First-principles data

Calculations on chalcopyrite MgSiAs2 (I-42d) with HSEsol yield a magnetization M of 0.00 Bohr magnetons per atom.
Calculations on orthorhombic Ru₃AlSi₂ (ruthenium aluminum silicide) (Pmma, No. 51) with isotropic Eliashberg theory in r2SCAN yield an isotropic Eliashberg Tc of 0.0 K.
With r²SCAN, we obtain for orthorhombic Ir₃Ge₂ (iridium germanide) (Cmcm, No. 63) a V/N of 14.9 Å³/atom.
Calculations on laurionite (Pb(OH)Cl) with r²SCAN yield an electron density-of-states effective mass of 1.95 m0, a hole density-of-states effective mass of 2.46 m0, a smallest splitting between the lowest and next conduction bands near the conduction band minimum of 0.00 eV, an electron effective mass in the lightest direction of 0.53 m0, an electron effective mass in the heaviest direction of 2.95 m0 and an energy separation between the CBM and the opposite-spin conduction band edge of 0.00 eV.
With r²SCAN, we obtain for the (01-18) surface of RhCu4 (R-3m) a surface energy γ of 1.77 J/m2.
Measurements on YCu (Pm-3m) find a bulk modulus of 70.5 GPa (single crystal, from single-crystal elastic constants). Calculations on FeB-type YCu with r²SCAN yield a compression modulus of 72 GPa.
With rev-vdW-DF2, we obtain for rhombohedral intermetallic K₂AuGa (R3m, No. 160) a magnetization M of 0.00 Bohr magnetons per atom.
With r²SCAN, we obtain for cubic intermetallic MnCo₃ (Fm3̄m, No. 225) a V/N of 11.5 Å³/atom.
With r²SCAN, we obtain for Ti3Fe5P4 (Pm) a ΔHf of -0.81 eV/atom.
Calculations on monoclinic Ni₂Co(PO₄)₂ (P2₁, No. 4) with r2SCAN+U yield a mean free path at which the normalized cumulative κph reaches 0.5 at 300 K in r²SCAN+U BTE calculations of 39.6 nm, a Γ_4ph/Γ_total of heat-carrying phonons at 300 K (r2SCAN+U, BTE) of 4.6 % and a r2SCAN+U isotope effect P = κ_pure/κ_nat − 1 on the lattice thermal conductivity at 300 K of 0.47 %.
Calculations on orthorhombic Pb₃CrO₆ (lead chromium oxide) (Cmc2₁, No. 36) with Meep, on r2SCAN+U with the gap of HSE06 yield a wire grid polarizer contrast ratio at 248 nm of 17.3 dB and a transmission of the wire grid at 248 nm of 56 %.
Calculations on tetragonal SnTe₂ (tin telluride) (I4̄2d, No. 122) with HSE06+D3 yield a calculated bandgap of 0.65 eV.
With r²SCAN, we obtain for monoclinic Pb₃(BO₃)₂ (C2/m, No. 12) a ΔHf of -1.89 eV/atom.
With r²SCAN, we obtain for rhombohedral intermetallic La₂MgAl₃ (R3̄m, No. 166) a ρ(300 K) for 8 nm × 8 nm wire (r2SCAN, SOC-corrected where applicable) of 49.1 μΩ-cm, a Drude relaxation time at 300 K (r2SCAN, with any spin-orbit correction) of 9.3 fs, a ρph(77 K) from Ziman's formula (r2SCAN, with any SOC correction) of 5.91 μΩ-cm, an unscreened plasma frequency (r2SCAN, spin-orbit corrected where applicable) of 3.92 eV, a relative increase in electron-phonon resistivity with temperature at 300 K in r²SCAN (spin-orbit correction included, if any) of 0.358 % per K and a resistivity anisotropy ρ_max/ρ_min (r2SCAN, with any spin-orbit correction) of 1.75.
Calculations on cubic intermetallic YPb₃ (Pm3̄m, No. 221) with r²SCAN yield a density of 10.28 g/cm^3, a formation energy ΔEcp relative to the most competing phases of 17 meV atom⁻¹, a cohesive energy of 3.51 eV/atom and a total density of states (TDOS) at EF of 0.66 per eV per atom.
Calculations on tetragonal intermetallic HfIr₂ (I4₁/amd, No. 141) with r2SCAN+rVV10 yield a compression modulus of 272 GPa.
Calculations on the (311) surface plane of cubic Ta₄Co₂N (tantalum cobalt nitride) (Fd3̄m, No. 227) with r²SCAN yield a surface energy γ of 3.07 J/m2.
Calculations on monoclinic Cs₄Fe₂O₅ (cesium iron oxide) (C2/c, No. 15) with r2SCAN+U+rVV10 yield a maximum local magnetic moment of 3.60 Bohr magnetons, a magnetisation μ0M of 0.00 T and an energy by which FM order is favored over the best competing order of -145 meV per magnetic atom.
Calculations on Li2Cr2(PO4)3 (P-1) with r2SCAN+rVV10 yield a G of 53 GPa and a Young's modulus E of 135 GPa.
With r²SCAN, we obtain for Sr3MoN4 (C2/c) a high-frequency relative permittivity of 4.83, a lowest zone-center optical phonon frequency of 62 cm^-1 and an ω_max(Γ) with LO–TO splitting of 871 cm^-1.
As measured, TiN (Fm-3m) has a plasma energy of 7 eV. Calculations on rock-salt TiN (Fm-3m) with r2SCAN, from the optical spectrum yield an ωp,intra of 7.85 eV.
Calculations on fluorite-type AuAl₂ with Ziman's formula (on r2SCAN's electron-phonon coupling, with PBEsol's spin-orbit correction) yield a relative increase in electron-phonon resistivity with temperature at 300 K in r²SCAN (spin-orbit correction included, if any) of 0.391 % per K.
With r²SCAN, we obtain for tetragonal Ta₂CrB₂ (tantalum chromium boride) (P4/mbm, No. 127) a compression modulus of 296 GPa.
With AMSET without the carriers' screening of phonons (r2SCAN's bands fitted to HSE06's, with spin-orbit coupling), we obtain for orthorhombic Ba₃Sc(CO₃)F₇ (Cmcm, No. 63) a hole mobility at 900 K (AMSET) of 0.0 cm2/V·s, an AMSET-calculated p-type power factor maximized over carrier concentration at 900 K of 0.0 μW/(cm K²), a p-type Seebeck coefficient S (10¹⁹ cm⁻³, 900 K, AMSET) of 661 uV/K, a p-type zT_max at 900 K for an assumed κ_lat of 0.00, a hole mobility μh at 900 K along the second-highest-mobility axis (AMSET) of 0.0 cm2/V·s and a 1/τ_POP (holes, pure crystal, 900 K) of 4672.9 per ps.